Cs3MnBr5 (I4/mcm): calculated and measured properties

### Lattice constant a
| source | value | notes |
|---|---|---|
| r2SCAN | 9.66 Å | calculated |
| experiment | 9.604 Å | single crystal, 297 K, single-crystal X-ray diffraction |
| experiment | 9.596 Å | diffraction |